AuGaI4 in No. 82 was studied in optB86b-vdW, where its V/N equals 37.3 Å³ per atom.
NaCaP(0001) in No. 189 was studied in r²SCAN (remark: perhaps lowered by a distortion), where its γ_surf equals 0.83 J m-2.
tuite (Ca3(PO4)2) was studied in r²SCAN, where its formation energy from the elements equals -3.12 eV per atom. Experimentally, Ca3(PO4)2 (β (low-temperature form), R3c) has a formation enthalpy of -984.9 kcal/mol (298 K).
Within r²SCAN, Ga2SnTe in No. 122 is found to have a formation energy from the elements of -0.19 eV per atom.
Within AFQMC on cohesion (with the RPA's size correction), CuAlGeS4 in No. 82 is found to have an atomisation energy per atom calculated with AFQMC of 4.109 eV per atom and a relative correlation contribution to the cohesive energy of 43 %.
wurtzite ZnSe was studied in r²SCAN, where its B_0 equals 65 GPa. As measured, ZnSe (F-43m) has a bulk modulus of 62.4 GPa.
Fe2GeO4 in Fd-3m was studied in spin-polarised G₀W₀@HSE06 (with r²SCAN+U's spin-orbit coupling added), where its CBM spin splitting (G0W0+SOC, HSE06 starting point) equals 0.00 eV, its QP band gap E_g (G0W0/HSE06, with SOC) equals 2.55 eV and its HSE06+G0W0+SOC energy of the lowest empty d level relative to the conduction band minimum equals 1.33 eV.
Within r²SCAN, Ba2Si5N8 in No. 31 is found to have a shear modulus μ of 109 GPa and a Young's modulus (Y) of 270 GPa.
Within r²SCAN, G-phase Nb6Co16Ge7 is found to have a formation energy from the elements of -0.21 eV per atom.
Within r²SCAN+U+rVV10, Cu4Mo5O17 in P-1 is found to have a B_0 of 85 GPa.
V5SiB2 in No. 140 was studied in r²SCAN, where its V/N equals 11.1 Å³ per atom. As measured, it has a volume of 11.38 Å³/atom (diffraction).
Within r²SCAN+DMFT at 600 K with a fixed double counting, paramagnetic, Hf2NiAl8 in No. 123 is found to have a paramagnetic DMFT band gap of 0.0 eV, a DMFT mass renormalization of 1.01, a γ per formula unit (DMFT) of 10.3 mJ/(mol K²), a largest single-axis instantaneous local moment from dynamical mean-field theory of 0.90 μ_B and a maximum persistent local magnetic moment along one axis in the paramagnetic state (DMFT) of 0.03 μ_B.
Within r²SCAN+rVV10, Ca2HgSb in No. 38 is found to have a V/N of 28.8 Å³ per atom.
Within r²SCAN+U, MnPO4 in Pnma is found to have a V/N of 11.5 Å³ per atom.
Within r²SCAN, pyrite-type PdN2 in No. 205 is found to have a shear modulus μ of 41.1 GPa and a Young's modulus (Y) of 103 GPa.
Within r²SCAN, BaB4S7(010) in No. 31 is found to have an ionization potential of 5.10 eV.
Mn3Ga2Al2 in C2/m was studied in r²SCAN, where its B_0 equals 99 GPa.
Within HSE06, Cs2Pt3Se4 in No. 69 is found to have a formation energy from the elements of -0.89 eV per atom.
beta-MgMoO4(110) in No. 12 was studied in r²SCAN, where its ionization potential equals 7.16 eV.
Sr(OH)2(100) in No. 62 was studied in r²SCAN+rVV10, where its ionization potential equals 5.24 eV.
Within DD-RSH-CAM with spin-orbit coupling, ordered Mg0.8Cd0.2O in No. 12 is found to have an offset of the lowest direct gap above the band gap calculated with DD-RSH-CAM of 0.42 eV.
Within r²SCAN, YNi5(11-20) in No. 191 is found to have a γ_surf of 2.16 J m-2.
orthorhombic LaScO3 in No. 62 was studied in the Bethe-Salpeter equation (on r²SCAN's bands), where its E_b^BSE (lowest singlet exciton) equals 0.511 eV, its energy offset ΔE of the lowest optically bright exciton from the lowest singlet state equals 5 meV, its energy difference ΔE between the first non-dark singlet state and the lowest singlet state equals 5 meV, its total oscillator strength per unit volume of the lowest-energy bright exciton equals 0.36 per nm³, its oscillator strength of the first bright exciton along its strongest polarization direction equals 1.1 per nm³ and its E(S_1) − E(T_1) equals 34.0 meV.
Within r²SCAN+D4, C4HN5 in No. 14 is found to have a calculated minimum direct band gap of 4.24 eV.
NaFe4B4(210) in No. 86 was studied in r²SCAN, where its γ_surf equals 1.79 J m-2.
Ba3Nb2O7 in I4/mmm was studied in HSE06, where its calculated electronic band gap equals 0.00 eV.
Within r²SCAN+U, Bi2Mn2O7 in No. 12 is found to have a formation energy from the elements of -1.26 eV per atom.
monoclinic BaBiO3 in No. 12 was studied in r²SCAN, where its shear modulus μ equals 46 GPa and its Young's modulus (Y) equals 123 GPa.
Ta2Si(312) in No. 140 was studied in r²SCAN, where its work function φ equals 4.19 eV.
The (001) surface of Ti10Al3Sb3 in Fmm2 was studied in r²SCAN, where its γ_surf equals 1.62 J m-2.
Li4Ca2MgSi2N6 in No. 12 was studied in the RPA on formation and cohesion (on r²SCAN's orbitals), where its cohesive energy E_coh from ACFDT-RPA equals 4.27 eV per atom and its ACFDT-RPA formation energy equals -1.08 eV per atom.
CaAgPO4 in Cmcm was studied in r²SCAN, where its magnetization M equals 0.00 μB/atom.